DFT results

BaAl<sub>2</sub>ZrO<sub>6</sub> (barium aluminum zirconium oxide) (P2<sub>1</sub>/c, no. 14) (at 10 GPa) was studied in vdW-DF-C09, where its calculated energy band gap equals 3.89 eV.
Within PET-OMAD-S (machine-learned potential), Y<sub>3</sub>Rh<sub>2</sub>Pt intermetallic (P4/mmm, no. 123) (cell parameters taken from Sc<sub>3</sub>Rh<sub>2</sub>Pt) is found to have a bulk modulus B of 233 GPa.
CO<sub>2</sub> (Pbcn, no. 60) (at 8 GPa) was studied in HSE06+D3, where its d<sub>max</sub> from C to its first coordination shell equals 1.158 Å and its relative change in volume ΔV/V<sub>0</sub> equals -30.78 %.
2H-LiTaS2 (P63/mmc) (-1% uniaxial strain along [1-100]) was studied in DFT-PBEsol, where its V/N equals 15.3 A^3/atom.
C<sub>10</sub>H<sub>8</sub>Br<sub>2</sub>Cl<sub>2</sub>N<sub>2</sub>Pd (P-1, no. 2) (at 0.5 GPa) was studied in r²SCAN+D3(BJ), where its unit-cell edge length a equals 5.223 Å, its unit cell dimension b equals 7.020 Å, its lattice constant c equals 9.356 Å, its calculated density equals 2.483 g/cm3, its mean nearest-neighbour distance equals 1.325 Å and its shortest H–neighbor distance in the first coordination shell equals 1.080 Å. As measured, C10H8Br2Cl2N2Pd (P-1) has a = 5.465, b = 6.96, c = 9.592 Å (150 K, X-ray diffraction, on the paper's own axes).
AsBaO<sub>6</sub>V (P312, no. 149) was studied in DFT-PBEsol, where its calculated energy band gap equals 1.40 eV.
Within DFT-r2SCAN, AlAs<sub>2</sub>Ga<sub>3</sub>P<sub>2</sub> (Cm, no. 8) (at 3 GPa) is found to have a d<sub>max</sub> from Al to its first coordination shell of 2.424 Å and a relative change in volume ΔV/V<sub>0</sub> of -3.367 %.
YHf4Ni5 (P4/mmm) was studied in DFT-r2SCAN (remark: doubtful: two programs disagree under PBEsol), where its reflectivity at 589 nm equals 42.33 %, its refractive index n (λ = 589 nm) equals 2.376, its 589 nm extinction coefficient equals 2.254 and its 193 nm extinction coefficient equals 2.407.